Computed values

Compound  Space group  Case  Functional  Result  measured
LiAlNi4Se8  #216  -  GGA-PBEsol  mass density 5.761 g/cm^3; average distance from each atom to its closest neighbor 2.386 Å; lattice parameter a 10.13 Å; ⟨d⟩ from the Ni site to its 6 NNs 2.402 Å  -
WTiSSe3  P3m1  -4.5% biaxial strain in the (0001) plane  DFT-LDA  DOS within ~0.2 eV of EF 0.321 states/eV per atom  -
NiAg2  Immm  -  GGA-PBEsol  atomic volume 14 Å³/atom  -
ordered W0.25Mo0.75  #65  -4.5% strain applied along the [010] axis  GGA-PBE  DOS within ~0.2 eV of EF 0.611 states/eV per atom; mean carrier speed at the Fermi energy 7.263 10⁵ m/s  -
NiSi3P4  #121  ε = +4.5% along [110], all other strain components zero  PET-OMAD-S (machine-learned potential)  E(ε) − E(0) 18.46 meV atom⁻¹; applied uniaxial stress (σ > 0 for tension) 7.420 GPa  -
CoNiSnSi  #99  -  DFT-LDA  E_f -0.2 eV/atom  -
LuTaO4  P-4m2  -  HSE06@PBE  computed minimum vertical band gap 5.049 eV  -
Sc3Y3AlN7  #8  -  r2SCAN meta-GGA  atomic volume 13 Å³/atom  -
TiWS2Se2  #187  -  PBE+D3(BJ)  computed E_gap 0.0 eV  -
V3Co4NiSi4  #6  (001) plane strained biaxially by -0.8%  PET-OMat-S (machine-learned potential)  atomic volume 12 Å³/atom  -
In2Ga5AlN8  #156  (0001) plane strained biaxially by +0.8%  GGA-PBE  directionally averaged hole effective mass (harmonic mean) 0.549 m0; E(ε) − E(0) 1.602 meV atom⁻¹; average in-plane stress (tensile positive) 2.596 GPa  -
HfSn2SSe5  -  ultrathin sheet, isotropic in-plane strain of +1.5%  GGA-PBEsol  electron affinity 5.6 eV  -
MnPt6Ni5  #123  +2% (001) biaxial strain, out-of-plane dimension fixed  GGA-PBE  average distance from each atom to its closest neighbor 2.677 Å; smallest first-neighbour distance of manganese 2.747 Å; maximum distance from Mn to its first-shell neighbors 2.793 Å  -
ordered Mg0.5Zn0.5O  #31  (001) plane strained biaxially by +1%  GGA-PBE  computed minimum vertical band gap 1.915 eV  Mg0.5Zn0.5O (alloy, P63mc): band gap = 4.5 eV (film)
HfTiTa2Si4  #25  -  r2SCAN meta-GGA  DOS within ~0.2 eV of EF 0.441 states/eV per atom  -
Bi4PO4Cl  C2/m  -  PW91  computed minimum vertical band gap 0.474 eV  -